{"compound": "Na4Br2IClF4", "space_group": "Amm2", "method": "r2SCAN+SOC", "directional harmonic mean hole mass ⟨1/mh*⟩⁻¹ [m_0]": 2.109}
{"compound": "Mg3NBi", "space_group": "#221", "method": "r2SCAN", "bulk elastic modulus [GPa]": 82}
{"compound": "ZrSnSe4", "space_group": "P2/m", "method": "r2SCAN+D3(BJ)", "average volume per atom [Å³/atom]": 26.4}
{"compound": "In2Ba", "space_group": "#74", "system": "+1.5% biaxial strain in the (001) plane, other dimensions held", "method": "PBEsol", "calculated bandgap [eV]": 0.00}
{"compound": "MgSeS", "space_group": "Cm", "method": "PBEsol", "remark": "doubtful: it relaxed to a cell whose proportions differ from the given one's by over 8%", "average volume per atom [Å³/atom]": 22.4}
{"compound": "Al4NP2Sb", "space_group": "#115", "system": "-1.6% biaxial strain in the (110) plane", "method": "HSE06", "remark": "without LO-TO splitting", "ω_max(Γ) [cm-1]": 507}
{"compound": "SnGe3C2", "space_group": "#156", "system": "+1.6% biaxial strain in the (0001) plane, other dimensions held", "method": "HSE06", "density of states N(E) averaged over approximately EF ± 0.2 eV [states/eV per atom]": 0.076, "strain energy [meV atom⁻¹]": 7.046, "average in-plane stress (tensile positive) [GPa]": 4.053}
{"compound": "CdSnTe2", "space_group": "#156", "method": "rVV10", "calculated bandgap [eV]": 0.20}
{"compound": "hexagonal close-packed Ru", "system": "+3% uniaxial strain along [11-20]", "method": "EAM (force field)", "average volume per atom [Å³/atom]": 14.1, "measured": "unstrained Ru (P63/mmc): volume = 13.55 Å³/atom (diffraction)"}
{"compound": "Ca2KRbSb2", "space_group": "#99", "method": "GW (G₀W₀@HSE06)", "calculated bandgap [eV]": 2.59}
{"compound": "Al4RhCu3", "space_group": "#229", "method": "r2SCAN-L", "remark": "doubtful: the cell and its end members may not have kept one structure", "ΔE_mix vs. Pm-3m RhAl and Pm-3m CuAl [meV atom⁻¹]": -52.97}
{"compound": "ZnAgMgSr", "space_group": "#160", "method": "MACE-MPA-0 (machine-learned potential)", "Hill-averaged shear modulus GH [GPa]": 15.67, "Young's modulus (Voigt–Reuss–Hill average) [GPa]": 39.52, "stiffness matrix element C11 [GPa]": 62.71, "stiffness matrix element C12 [GPa]": 26.37, "stiffness matrix element C13 [GPa]": 13.86, "stiffness matrix element C33 [GPa]": 32.72}
{"compound": "ZnHg3S2Se2", "space_group": "#35", "method": "r2SCAN", "cell length a [Å]": 8.330, "b-axis lattice constant [Å]": 8.413, "c-axis length [Å]": 5.914, "volumetric mass density [g/cm^3]": 7.125, "avg. NN distance rNN [Å]": 2.467}
{"compound": "LiTi", "space_group": "#129", "method": "PBEsol+DMFT", "maximum long-time d-shell magnetic moment in the paramagnetic phase [μ_B]": 0.120, "instantaneous d-shell moment (maximum over sites) [μ_B]": 1.692, "quasiparticle mass enhancement 1/Z": 1.136}
{"compound": "Ir2Cu", "space_group": "#164", "method": "LDA (VWN)", "density of states N(E) averaged over approximately EF ± 0.2 eV [states/eV per atom]": 0.744, "mean Fermi speed [10⁵ m/s]": 5.540}
{"compound": "Al2GaP3", "space_group": "#44", "system": "+2% biaxial strain in the (001) plane", "method": "HSE06", "calculated Eg^dir [eV]": 2.657}
{"compound": "Al2GaN3", "space_group": "#186", "system": "+1% biaxial strain in the (0001) plane", "method": "SCAN+rVV10", "average volume per atom [Å³/atom]": 10.8}
{"compound": "Cd2SrO3", "space_group": "#164", "method": "WC", "formation energy per atom [eV atom⁻¹]": -1.63}
{"compound": "GaAuY", "space_group": "#194", "method": "r2SCAN", "remark": "without LO-TO splitting", "ω_max(Γ) [cm-1]": 201}
{"compound": "Cu2AgTa", "space_group": "#123", "method": "PET-OMat-S (machine-learned potential)", "stiffness matrix element C44 [GPa]": 70.08, "polycrystalline Poisson's ratio ν (Hill average)": 0.362, "longitudinal sound velocity vl (polycrystalline) [km/s]": 4.116, "transverse acoustic velocity vT in polycrystalline form [km/s]": 1.917, "Debye characteristic temperature from elastic data [K]": 260.4}
{"compound": "MgCu2HfTe4", "space_group": "I-42m", "method": "HSE06", "average volume per atom [Å³/atom]": 30.3}
{"compound": "wulfenite (MoPbO4)", "method": "r2SCAN", "wavenumber of the lowest-lying optical phonon at the Brillouin zone centre (negative if imaginary) [cm-1]": 60.33, "Tr(κL)/3 at 300 K [W/m-K]": 1.306, "κL (⊥ c, 300 K) [W/m-K]": 1.381, "lattice contribution to the c-axis thermal conductivity at 300 K [W/m-K]": 1.155, "κl,avg (300 K, no isotope scattering) [W/m-K]": 1.310, "measured": "thermal conductivity = 1.5 W/(m K) (scheelite, single crystal, 298 K), thermal conductivity = 1.5 W/(m K) (along c)"}
{"compound": "SnZn2SiN4", "space_group": "#82", "system": "+2% biaxial strain in the (001) plane", "method": "r2SCAN", "cell length a [Å]": 4.681, "c-axis length [Å]": 8.727, "volumetric mass density [g/cm^3]": 5.795, "avg. NN distance rNN [Å]": 1.876, "shortest bond length from Si to its first coordination sphere [Å]": 1.762, "first-shell Si bond distance (max.) [Å]": 1.762}
{"compound": "L12 Pt3Al", "method": "vdW-DF-cx", "remark": "without LO-TO splitting", "ω_max(Γ) [cm-1]": 223}
{"compound": "Rb2PI5", "space_group": "#107", "method": "HSE06", "remark": "without LO-TO splitting", "ω_max(Γ) [cm-1]": 344}
{"compound": "HOF", "space_group": "#19", "method": "HSE06+D3", "remark": "doubtful: two programs disagree under rVV10", "cell length a [Å]": 4.151, "c-axis length [Å]": 6.062}
{"compound": "Zn4MgSe3Te2", "space_group": "#8", "system": "+2% biaxial strain in the (001) plane", "method": "HSE12s", "calculated bandgap [eV]": 2.30}
{"compound": "Rb5NaO2Te", "space_group": "P4/mmm", "method": "r2SCAN", "remark": "without LO-TO splitting", "ω_max(Γ) [cm-1]": 426}
{"compound": "ZnMgO2", "space_group": "#115", "system": "-3% biaxial strain in the (001) plane", "method": "PBEsol", "strain energy [meV atom⁻¹]": 7.728, "average in-plane stress (tensile positive) [GPa]": -3.406}
{"compound": "In2Ga2As3Sb", "space_group": "#42", "method": "MACE-MPA-0 (machine-learned potential)", "bulk elastic modulus [GPa]": 51}
{"compound": "GaAlAs2O8", "space_group": "#119", "method": "LDA", "remark": "doubtful: it includes the strain energy of another functional's geometry", "formation energy per atom [eV atom⁻¹]": -1.90}
{"compound": "ThNa2As2", "space_group": "#164", "system": "+2.4% biaxial strain in the (11-20) plane", "method": "LC-ωPBE", "remark": "without LO-TO splitting", "ω_max(Γ) [cm-1]": 199}